compound, space group, system, functional, result, observed
SnHfSe3, Pnma, -, HSE06, calculated VBM–CBM gap 1.33 eV, -
KNa11Al4F24, P1, -, TASK, calculated VBM–CBM gap 11.12 eV, -
InAg, Pm-3m, (211) slab, r²SCAN+rVV10, specific surface energy 0.53 J/m2, -
Cu2DySi2, P4/nmm, -, r2SCAN, V/N 15.5 Å^3/atom, -
MgSn4Te5, C2/m, "temperature: 600, bands: hse06, carriers: holes, doping: 19", "AMSET without the carriers' screening of phonons (r²SCAN's bands fitted to HSE06's, with spin-orbit coupling)", "relative contribution of polar optical phonons to hole scattering in the pure crystal at 600 K 90 %; 1/τ_POP (holes, pure crystal, 600 K) 44.7 per ps; thermoelectric power from AMSET for 10¹⁹ holes/cm³ at 600 K 194 μV K⁻¹", -
PbHfB2O6, R-3, temperature: 300, Boltzmann equation in r²SCAN, "κl,avg (300 K, phonon BTE, r2SCAN) 2.53 W m-1 K-1; worst-direction phonon thermal conductivity kph at 300 K (Boltzmann transport, r2SCAN) 1.89 W m-1 K-1; lattice thermal conductivity anisotropy ratio κ_max/κ_min at 300 K (BTE, r2SCAN) 1.50; r2SCAN average phonon linewidth-to-frequency ratio at 300 K 3.1 %; relative coherence contribution to the lattice thermal conductivity at 300 K (BTE, r2SCAN) 11.69 %", -
ordered MgTe0.5S0.5, Pna21, (210) slab, r²SCAN+rVV10, valence band maximum below the vacuum level 6.24 eV, -
K3MoO4, P-1, -, r²SCAN+U, bulk modulus 44 GPa, -
NF3, Pa-3, -, r²SCAN+rVV10, formation energy from the elements -0.57 eV per atom, -
SrB2C8, C2/c, "temperature: 300, mass of: Sr, mass: 137.3", "Boltzmann equation in r²SCAN, with Sr's mass set to 137.3", "Tr(κph)/3 at T = 300 K from the phonon Boltzmann equation at the r2SCAN level, with one atomic species assigned a different mass 52.26 W m-1 K-1; largest eigenvalue of κ_lat (r2SCAN, phonon BTE, T = 300 K, one element's mass altered) 84.54 W m-1 K-1; lowest directional κL at 300 K (r2SCAN, phonon BTE, mass of one element altered) 6.27 W m-1 K-1; κ_lat anisotropy ratio (max/min) at 300 K from the r2SCAN phonon BTE with mass substitution on a single element 13.48; r2SCAN BTE isotope-pure κph at T = 300 K, averaged over directions, with one element assigned a different mass 57.95 W m-1 K-1; mean relative phonon linewidth at 300 K (BTE, r2SCAN, one element's mass changed) 0.85 %", -
LiGe3As3, C2/m, -, HSE06, calculated minimum direct energy gap 1.73 eV, -
Ni2SiO4, Fd-3m, -, r²SCAN+U, net spin moment 0.00 μB/atom, -
BONH2, P1, -, r2SCAN, G-modulus 23 GPa; Young's modulus of elasticity 59 GPa, -
ordered MnGe0.5Si0.5, P21, -, r2SCAN, net spin moment 1.06 μB/atom, "MnGe0.5Si0.5 (alloy, B20 cubic chiral, P213): saturation moment per atom = 0.5 μB (high-field magnetization)"
V3B7, P6/m, (11-21) slab, r2SCAN, specific surface energy 2.84 J/m2, -
WSi2N4, P63/mmc, -, r2SCAN, formation energy from the elements -1.08 eV per atom, -
ordered Ga0.75Al1.25O3, P1, temperature: 300, r2SCAN, "LTC in the direction of easiest heat flow at 300 K from the phonon Boltzmann equation at the r2SCAN level 23.77 W m-1 K-1; Tr(κL)/3 of the isotopically pure material at 300 K (BTE, r2SCAN functional) 20.72 W m-1 K-1; proportion of heat-carrying phonon scattering due to four-phonon interactions in an r2SCAN BTE calculation at 300 K 2.4 %; thermal-conductivity-weighted median phonon mean free path at 300 K from r2SCAN BTE calculations 112.8 nm; aa component of the lattice thermal conductivity tensor at 300 K (BTE with r2SCAN force constants) 17.15 W m-1 K-1; lattice thermal cond. κ_latt ∥ b (T = 300 K, r2SCAN, Boltzmann eq.) 23.74 W m-1 K-1", -
GaScMgS4, Pnma, spin polarization neglected, r2SCAN, V/N 20.7 Å^3/atom, -
CsGeH3, R3m, (10-10) surface, r²SCAN+rVV10, specific surface energy 0.19 J/m2, -
half-Heusler CoVGe, -, -, r2SCAN, V/N 13.6 Å^3/atom, -
C29H4, P-1, -, r²SCAN+rVV10, formation energy from the elements -0.01 eV per atom, -
Rb2GaAlSn4, P21, -, r2SCAN, calculated VBM–CBM gap 0.76 eV, -
Al3AuBe4Ag2O10, P-3m1, temperature: 300, "Boltzmann equation in PET-MAD, on a structure that the potential relaxed and DFT didn't", "mean LTC at 300 K (phonon Boltzmann equation, machine-learned force field) 51.30 W m-1 K-1; mean phonon thermal conductivity κph at 300 K for isotopically pure material (Boltzmann transport, machine-learned force field) 54.43 W m-1 K-1; mean relative phonon linewidth at 300 K (BTE, machine-learning potential) 0.58 %; MLIP-BTE fraction of phonon thermal conductivity arising from intermode tunneling at 300 K 0.73 %; fractional four-phonon scattering rate Γ4/Γ_tot of heat-carrying phonons at 300 K from the Boltzmann transport equation (BTE) using an ML interatomic potential 4.3 %; MLIP-BTE mean free path Λ50 at 50% thermal conductivity accumulation at 300 K 40.8 nm", -
Al3HfC3, P63/mmc, -, r2SCAN, formation energy from the elements -0.42 eV per atom, -